Pd$_2$ScY (Fm$\bar{3}$m, no. 225) by r2SCAN meta-GGA => density 7.312 g/cm³, mean distance to the nearest neighbour 2.946 Å, lattice constant a 6.804 Å, mean distance from the Pd site to its 8 nearest neighbours 2.946 Å
CaS$_2$Se$_3$Sn$_4$ (Cm, no. 8) by r2SCAN meta-GGA => density 5.128 g/cm³, mean distance to the nearest neighbour 2.823 Å, lattice constant a 13.29 Å, lattice constant b 5.930 Å, lattice constant c 9.432 Å, β of the conventional cell 134.7 °
O$_4$Sc$_2$Sr (P2$_1$/m, no. 11) by DFT (PBEsol) => density 4.218 g/cm³, mean distance to the nearest neighbour 2.137 Å, lattice constant a 6.134 Å, lattice constant b 4.108 Å, lattice constant c 7.704 Å, β of the conventional cell 101.6 °; vs measured: O4Sc2Sr (Pnma): density = 4.59 g/cm³
InSe (R$\bar{3}$m, no. 166) by HSE06+D3 => density 5.328 g/cm³, mean distance to the nearest neighbour 2.641 Å, lattice constant a 4.034 Å, lattice constant c 25.72 Å, mean distance from the In site to its first shell of neighbours 2.641 Å; vs measured: InSe (phase not stated): density = 5560 kg/m³
alpha-NaFeO2-type HfN$_2$Sr (R$\bar{3}$m, no. 166) by r2SCAN meta-GGA => density 8.586 g/cm³, mean distance to the nearest neighbour 2.345 Å, lattice constant a 3.336 Å, lattice constant c 17.71 Å, mean distance from the Sr site to its 6 nearest neighbours 2.627 Å; vs measured: a = 3.345, c = 17.678 Å (powder X-ray diffraction)
BaCdGa$_3$ (I$\bar{4}$m2, no. 119) by r2SCAN meta-GGA => density 6.428 g/cm³, mean distance to the nearest neighbour 2.838 Å, lattice constant a 4.599 Å, lattice constant c 11.21 Å, mean distance from the Cd site to its 4 nearest neighbours 2.747 Å
GeO$_4$Ti (I$\bar{4}$m2, no. 119) by r2SCAN meta-GGA => density 4.628 g/cm³, mean distance to the nearest neighbour 1.897 Å, mean distance from Ti to its 6 nearest neighbours 1.954 Å, mean distance from Ge to its 6 nearest neighbours 1.894 Å
GdO$_4$Sb (P2/c, no. 13) by DFT (PBEsol) => density 7.427 g/cm³, mean distance to the nearest neighbour 2.020 Å, lattice constant a 5.199 Å, lattice constant b 5.541 Å, lattice constant c 5.372 Å, β of the conventional cell 97.66 °
AlGa$_3$P$_2$Sb$_2$ (Amm2, no. 38) by r2SCAN meta-GGA => density 4.608 g/cm³, mean distance to the nearest neighbour 2.468 Å, lattice constant a 4.099 Å, lattice constant b 8.189 Å, lattice constant c 11.63 Å, mean distance from the Sb site to its 4 nearest neighbours 2.604 Å
CdMg$_3$Se$_4$ (R$\bar{3}$m, no. 166) by DFT (PBEsol) => density 4.997 g/cm³, mean distance to the nearest neighbour 2.742 Å, lattice constant a 3.891 Å, lattice constant c 38.11 Å, mean distance from the Cd site to its 6 nearest neighbours 2.799 Å
Na$_2$O$_2$Zn (Ibam, no. 72) by r2SCAN meta-GGA => density 3.644 g/cm³, mean distance to the nearest neighbour 2.100 Å, lattice constant a 5.570 Å, lattice constant b 8.873 Å, lattice constant c 5.286 Å, mean distance from the Na site to its 10 nearest neighbours 2.724 Å
SrCu3Zn2 (P6/mmm) by r2SCAN meta-GGA => density 6.801 g/cm³, mean distance to the nearest neighbour 2.626 Å, lattice constant a 5.366 Å, lattice constant c 4.005 Å, mean distance from the Cu site to its 8 nearest neighbours 2.607 Å
C$_2$Cs$_2$MgO$_6$ (R$\bar{3}$m, no. 166) by r2SCAN meta-GGA => density 3.955 g/cm³, mean distance to the nearest neighbour 1.669 Å, lattice constant a 5.261 Å, lattice constant c 21.55 Å, mean distance from the Cs site to its 6 nearest neighbours 2.943 Å
As$_2$GaInO$_8$ (P$\bar{1}$, no. 2) by r2SCAN meta-GGA => density 6.314 g/cm³, mean distance to the nearest neighbour 1.854 Å, lattice constant a 4.548 Å, lattice constant b 5.322 Å, lattice constant c 5.401 Å, mean distance from the As site to its 6 nearest neighbours 1.849 Å
MgZnTl2F6 (Fm-3m) by r2SCAN meta-GGA => density 7.379 g/cm³, mean distance to the nearest neighbour 2.208 Å, lattice constant a 8.200 Å, mean distance from Mg to its 6 nearest neighbours 2.030 Å, mean distance from Zn to its 6 nearest neighbours 2.069 Å
K2TiNbO6 (Fm-3m) by r2SCAN meta-GGA => density 4.196 g/cm³, mean distance to the nearest neighbour 2.141 Å, lattice constant a 7.929 Å, mean distance from the Ti site to its 6 nearest neighbours 1.973 Å
CHf$_3$N$_3$Nb (Immm, no. 71) by r2SCAN meta-GGA => density 12.23 g/cm³, mean distance to the nearest neighbour 2.234 Å, lattice constant a 4.498 Å, lattice constant b 4.537 Å, lattice constant c 9.080 Å, mean distance from the Nb site to its 6 nearest neighbours 2.279 Å
Cd2Zn5Se7 (R3m) by r2SCAN meta-GGA => density 5.370 g/cm³, mean distance to the nearest neighbour 2.477 Å, lattice constant a 4.084 Å, lattice constant c 70.94 Å, mean distance from the Se site to its 4 nearest neighbours 2.515 Å
B$_2$HgN$_8$Si$_8$ (P$\bar{3}$m1, no. 164) by r2SCAN+D3(BJ) => density 2.610 g/cm³, mean distance to the nearest neighbour 1.651 Å, lattice constant a 8.217 Å, lattice constant c 6.082 Å, mean distance from Si to its nearest neighbour 1.593 Å
AlInLi$_2$Se$_4$ (I$\bar{4}$, no. 82) by HSE06 hybrid DFT => density 3.959 g/cm³, mean distance to the nearest neighbour 2.462 Å, lattice constant a 5.930 Å, lattice constant c 11.25 Å, mean distance from Li to its 4 nearest neighbours 2.558 Å
SeSnTeZn (Pm, no. 6) by DFT (PBEsol) => density 5.774 g/cm³, mean distance to the nearest neighbour 2.553 Å, lattice constant a 4.265 Å, lattice constant b 4.192 Å, lattice constant c 6.348 Å, β of the conventional cell 98.19 °
As$_4$BePb$_2$Zn (I$\bar{4}$2m, no. 121) by r2SCAN meta-GGA => density 6.533 g/cm³, mean distance to the nearest neighbour 2.417 Å, lattice constant a 5.897 Å, lattice constant c 11.53 Å, mean distance from the Pb site to its 4 nearest neighbours 2.705 Å
NiCo2Al3 (P4/mmm) by r2SCAN meta-GGA => density 6.240 g/cm³, mean distance to the nearest neighbour 2.452 Å, lattice constant a 2.829 Å, lattice constant c 8.566 Å, mean distance from the Ni site to its 12 nearest neighbours 2.589 Å
CdCo$_2$MgO$_4$ (R3m, no. 160) by r2SCAN meta-GGA (remark: not the ground state) => density 5.172 g/cm³, mean distance to the nearest neighbour 1.982 Å, lattice constant a 3.286 Å, lattice constant c 32.81 Å, mean distance from the Co site to its 4 nearest neighbours 1.986 Å
La$_2$NiO$_2$ (I4/mmm, no. 139) by r2SCAN meta-GGA (remark: doubtful: the cell's symmetry or starting geometry may have kept it from a lower structure) => density 7.201 g/cm³, mean distance to the nearest neighbour 2.367 Å, lattice constant a 3.573 Å, lattice constant c 13.31 Å, mean distance from the O site to its first shell of neighbours 2.268 Å
N$_6$TiVZr$_4$ (P3m1, no. 156) by r2SCAN meta-GGA => density 6.851 g/cm³, mean distance to the nearest neighbour 2.215 Å, lattice constant a 3.161 Å, lattice constant c 15.34 Å, mean distance from the V site to its 6 nearest neighbours 2.149 Å
Ru3Al5 (Cmm2) by r2SCAN meta-GGA => density 6.532 g/cm³, mean distance to the nearest neighbour 2.526 Å, lattice constant a 6.219 Å, lattice constant b 6.220 Å, lattice constant c 5.759 Å, mean distance from the Ru site to its 12 nearest neighbours 2.752 Å
Ti5HfN6 (P-3m1) by r2SCAN meta-GGA => density 7.049 g/cm³, mean distance to the nearest neighbour 2.136 Å, lattice constant a 3.037 Å, lattice constant c 14.80 Å, mean distance from the Hf site to its 6 nearest neighbours 2.206 Å
chalcopyrite CuBSe2 (I-42d) by DFT (PBEsol) => density 5.807 g/cm³, mean distance to the nearest neighbour 2.151 Å, lattice constant a 5.248 Å, lattice constant c 9.647 Å, mean distance from the Se site to its 2 nearest neighbours 2.082 Å
K$_4$P$_2$Zn (R$\bar{3}$m, no. 166) by DFT (PBEsol) => density 2.050 g/cm³, mean distance to the nearest neighbour 2.800 Å, lattice constant a 5.552 Å, lattice constant c 25.83 Å, mean distance from the Zn site to its 2 nearest neighbours 2.193 Å; vs measured: a = 5.664 Å (single crystal, single-crystal X-ray diffraction)
GaP$_2$ (Pa$\bar{3}$, no. 205) by r2SCAN meta-GGA => density 4.076 g/cm³, mean distance to the nearest neighbour 2.239 Å, lattice constant a 5.987 Å, mean distance from the Ga site to its 6 nearest neighbours 2.538 Å
AgAl$_2$CuO$_4$ (I$\bar{4}$, no. 82) by r2SCAN meta-GGA => density 5.089 g/cm³, mean distance to the nearest neighbour 1.886 Å, lattice constant a 4.775 Å, lattice constant c 8.280 Å, mean distance from Ag to its 4 nearest neighbours 2.322 Å, mean distance from Cu to its 4 nearest neighbours 2.188 Å